Computed values

C14H12CdN4OS2 (space group C2/c)
functional: r2SCAN+rVV10
V/N: 11.0 Å³/atom

Ti4Fe2Si5 (space group Ibam)
functional: r2SCAN meta-GGA
V/N: 13.7 Å³/atom

K8Bi2Se (space group Immm)
functional: r2SCAN+rVV10
V/N: 39.2 Å³/atom

TaRh (space group P4/mmm)
functional: r2SCAN meta-GGA
V/N: 15.6 Å³/atom

C3H4N4 (space group P2_1/c)
functional: r2SCAN+rVV10
V/N: 9.1 Å³/atom
expt.: volume 9.98 Å³/atom (295 K, diffraction)

BaAg6As2 (space group P4/mmm)
functional: r2SCAN meta-GGA
V/N: 21.1 Å³/atom

UHIBr (space group R3m)
functional: r2SCAN+rVV10
V/N: 26.1 Å³/atom

RbTe2F9 (space group P-1)
functional: r2SCAN+rVV10
V/N: 16.0 Å³/atom

Co5PdSe12 (space group C2/m)
functional: r2SCAN+rVV10
V/N: 18.6 Å³/atom

ZrTaV4 (space group F-43m)
functional: r2SCAN meta-GGA
V/N: 15.7 Å³/atom

V2MnPd6 (space group C2/m)
functional: r2SCAN meta-GGA
V/N: 14.7 Å³/atom

Ni2Mn3Cr(PO4)6 (space group P1)
functional: r2SCAN+U
V/N: 11.5 Å³/atom

NbFe2Ni8 (space group C2/m)
functional: r2SCAN meta-GGA
V/N: 11.4 Å³/atom

Sr4Fe3IrSi4 (space group Pm)
functional: r2SCAN+rVV10
V/N: 23.8 Å³/atom

BaAg2Sb2 (space group P4/nmm)
functional: r2SCAN+rVV10
V/N: 26.8 Å³/atom

InUI6 (space group R-3)
functional: r2SCAN+U
V/N: 42.2 Å³/atom

Zr6SbN (space group R-3)
functional: r2SCAN meta-GGA
V/N: 20.4 Å³/atom

Sc3HfBi4 (space group Cmmm)
functional: r2SCAN+rVV10
V/N: 26.4 Å³/atom

Ba5Ag2AuO (space group Cmc2_1)
functional: r2SCAN meta-GGA
V/N: 37.7 Å³/atom

YPd3As2 (space group P-3m1)
functional: r2SCAN meta-GGA
V/N: 17.5 Å³/atom

HgSe (space group Pm-3n)
functional: r2SCAN+rVV10
V/N: 36.2 Å³/atom
expt.: HgSe (F-43m): volume 28.15 Å³/atom (diffraction)

NbVSnC (space group P-3m1)
functional: r2SCAN meta-GGA
V/N: 14.7 Å³/atom

CuSb (space group Cmcm)
functional: r2SCAN meta-GGA
V/N: 21.0 Å³/atom

TlSrSBr (space group R3m)
functional: r2SCAN+rVV10
V/N: 31.9 Å³/atom

Ba2BiAlO6 (space group R-3m)
functional: r2SCAN meta-GGA
V/N: 14.2 Å³/atom

ordered Hf0.5Ti0.5C (space group P4/mmm)
functional: r2SCAN meta-GGA
V/N: 11.4 Å³/atom

YScPtZn (space group F-43m)
functional: r2SCAN meta-GGA
V/N: 19.9 Å³/atom

BaC2O4 (space group P-1)
functional: r2SCAN meta-GGA
V/N: 14.3 Å³/atom

LiZrPd (space group P4/nmm)
functional: r2SCAN meta-GGA
V/N: 17.5 Å³/atom

Sc2Ge (space group P4/nmm)
functional: r2SCAN meta-GGA
V/N: 20.6 Å³/atom

SrPtZn2Al (space group Imm2)
functional: r2SCAN meta-GGA
V/N: 20.1 Å³/atom

Sn2OF2 (space group P21/m)
functional: r2SCAN+rVV10
V/N: 17.5 Å³/atom
expt.: Sn2OF2 (C2/m): volume 18.87 Å³/atom (diffraction)